DFT results

[GFN1-xTB (tight binding)] WMoSSe3 [P3m1], -2.25% biaxial strain in the (0001) plane, other dimensions held: me* = 0.65 m₀
[MACE-MPA-0 (machine-learned potential)] Cu3Sn [Pmmn, no. 59], at 3 GPa: volume per atom = 14.1 A^3/atom; vs observed: Cu3Sn (Pmmn) at ambient pressure: volume = 14.05 Å³/atom (diffraction)
[r2SCAN] ordered GeZr0.5Hf0.5O3 [Amm2, no. 38]: crystal density = 6.079 g/cm^3, mean nearest-neighbor separation = 1.940 angstrom, cell length a = 8.000 angstrom, length of lattice vector b = 5.790 angstrom, c-axis length = 6.027 angstrom, average distance from the Hf site to its 4 nearest neighbors = 2.012 angstrom
[PBEsol] WMo7N8 [P-6m2]: bulk elastic modulus = 384 GPa
[PBE+D3(BJ)] ordered Ge0.25Sn0.375Si0.375 [R3m, no. 160]: D(EF) = 0.028 states/eV per atom
[r2SCAN] AuFeOS [R3m, no. 160] (remark: doubtful: the average over energy may be far from the value at the Fermi level itself, and can even change the other way): DOS near EF (about ±0.2 eV) = 0.389 states/eV per atom, average band velocity magnitude at EF = 3.488 10⁵ m/s, near-EF spin polarization = -26.19 %
[PBEsol] ordered Ge0.375Si0.625 [Pmm2, no. 25], +2% biaxial strain in the (001) plane: strain energy = 7.735 meV per atom, mean in-plane stress σ∥ (positive = tensile) = 2.830 GPa
[PW91] pyrophanite (manganese titanate), +2% uniaxial strain along [0001], other dimensions held: net magnetic moment μ = 0.00 μ_B/atom
[PET-OMat-S+D3(BJ) (machine-learned potential)] ordered Sn0.25Si0.25Ge0.5 [Cm, no. 8], -1% uniaxial strain along [100]: volume per atom = 24.6 A^3/atom
[PBEsol] ZnCoF4 [Cmmm] (remark: without LO-TO splitting): highest phonon wavenumber at q = 0 (without LO–TO splitting) = 505 1/cm
[r2SCAN] tetragonal perovskite strontium stannate, +1.5% biaxial strain in the (100) plane: strain energy = 5.279 meV per atom, mean in-plane stress σ∥ (positive = tensile) = 4.422 GPa
[PW91] rh-indium oxide: me* = 0.16 m₀; vs observed: In2O3 (cubic, Ia-3): electron mass = 0.3 m_e
[PBE] LuNi5Sn [Pnma]: largest atomic spin magnetic moment = 0.000 μB
[r2SCAN+rVV10] NiWO4 [P2/c], +2% uniaxial strain along [100] (remark: not the ground state): largest atomic spin magnetic moment = 1.651 μB; vs observed: NiWO4 (P2/c): ordered moment = 2.25 μB (for Ni, by neutron diffraction, on a single crystal)
[PBE] Cu2InGaO4 [P-3m1], +1% uniaxial strain along [0001]: calculated Eg = 0.32 eV
[PBE] K2WCl6 (potassium hexachlorotungstate(IV)) [Fm-3m, no. 225]: volume per atom = 27.7 A^3/atom